Computed values

formula	space group	case	lab value	method	mean atomic volume [A^3/atom]
PtPdTe4	P-3m1	-	-	rSCAN	26
Be5Zr	P6/mmm	-	-	rMS-RPBEl	11
Cs2NaAsCl6	Fm-3m	-	-	HSE	30
SrAl2P2	R-3m	-	-	OFR2	22
Be4CdTe5	I-4m2	ε_[001] = +0.8%, uniaxial	-	GFN1-xTB (tight binding)	24
ordered Ba0.25Sr0.5Ca0.25O	Cmmm	-1.6% biaxial strain parallel to (001)	-	PET-OMat-S (machine-learned potential)	17
Ca2MgPd2	Immm	+2.4% biaxial strain in the (001) plane	-	HSEsol	23
SrLi2GeS2Se2	C2	-1% biaxial strain parallel to (001)	-	PET-OMat-S+D3(BJ) (machine-learned potential)	22
2H-ZnS	-	-	volume 19.81 Å³/atom (diffraction)	PET-OMAD-S+D3(BJ) (machine-learned potential)	19
B19 VPt	Pmma	-	VPt (P4/mmm): volume 14.08 Å³/atom (diffraction)	r²SCAN	14
Au7Pt	Fm-3m	-	-	MS2	17
Au3NbTe4	P-43m	-2% biaxial strain parallel to (110)	-	r²SCAN	30